[PET-MAD-S 1.6 (machine-learned potential)] BeCdHgSe3 [Cm]: bulk modulus K = 55 GPa
[SevenNet-l3i5 (machine-learned potential)] ScB4N5 [I-4]: bulk modulus K = 262 GPa
[PET-OMat-S (machine-learned potential)] AlFe6Si [P-6m2]: bulk modulus K = 152 GPa
[PET-MAD-S 1.6 (machine-learned potential)] AlB2N2As [P3m1]: bulk modulus K = 186 GPa
[HSE06] MoP2 [C2/m]: bulk modulus K = 204 GPa [lab value: MoP2 (Cmc21): bulk modulus = 238 GPa (equation-of-state fit to compression data)]
[AM05] PtSn [Pm-3m]: bulk modulus K = 142 GPa
[MACE-MPA-0 (machine-learned potential)] Mo2AsN [Pmm2]: bulk modulus K = 224 GPa
[PET-OMat-S (machine-learned potential)] LuMn6Se8 [Fm-3m] (remark: not the ground state): bulk modulus K = 37 GPa
[rev-vdW-DF2] LiSbO2 [P21/m]: bulk modulus K = 24 GPa
[r²SCAN+rVV10] Pb2Sb2S3Po2 [P-3m1]: bulk modulus K = 42 GPa
[PET-MAD-S 1.6 (machine-learned potential)] Ga3ZnCa [I-4m2]: bulk modulus K = 59 GPa
[MACE-MPA-0 (machine-learned potential)] PbRuLaSi [P2_1/m]: bulk modulus K = 80 GPa